Simulation summary

PBE predicts that PbB$_4$O$_7$ [Pmn2$_1$] has a volume of 8.8 Å³ per atom. When it is measured, the volume is 8.58 Å³/atom (293 K, diffraction). optB88-vdW gives K$_2$CeP$_2$O$_8$ [I4$_1$/amd] a volume of 16.2 Å³ per atom. In experiments on K2CeP2O8 (I41/amd), the volume is 15.86 Å³/atom (diffraction). HSEsol gives B1 KH a volume of 22.0 Å³ per atom. In experiments on it, the volume is 23.15 Å³/atom (diffraction). r2SCAN gives Al$_2$Mg$_3$Si$_3$O$_{12}$ [Ia$\bar{3}$d] a volume of 9.4 Å³ per atom. When it is measured, the volume is 9.40 Å³/atom (298 K, diffraction). MS2 predicts that ScCl$_3$ [R$\bar{3}$] has a volume of 28.1 Å³ per atom. In the lab, it shows a volume of 26.11 Å³/atom (293 K, diffraction). B3LYP gives FeSi-type OsSi [P213] a volume of 14.0 Å³ per atom. Measurements on it find a volume of 13.22 Å³/atom (diffraction). PBE+D3 predicts that blue bronze Mo$_{10}$K$_3$O$_{30}$ has a volume of 14.3 Å³ per atom. When it is measured, the volume is 14.08 Å³/atom (diffraction). r2SCAN+D4 gives B2 CoAl [Pm-3m] a volume of 11.3 Å³ per atom. revTPSS gives A15 V$_3$Ge [Pm$\bar{3}$n] a volume of 13.1 Å³ per atom. In experiments on it, the volume is 13.61 Å³/atom (diffraction). rev-vdW-DF2 gives C15 ScAl2 [Fd-3m] a volume of 18.0 Å³ per atom. PBE predicts that InI [Cmcm] has a volume of 39.2 Å³ per atom. Measurements on it find a volume of 37.35 Å³/atom (diffraction). HSEsol gives Rh$_2$Y [Fd$\bar{3}$m] a volume of 16.9 Å³ per atom. Experiment gives Rh2Y (Fd-3m) a volume of 17.49 Å³/atom (diffraction).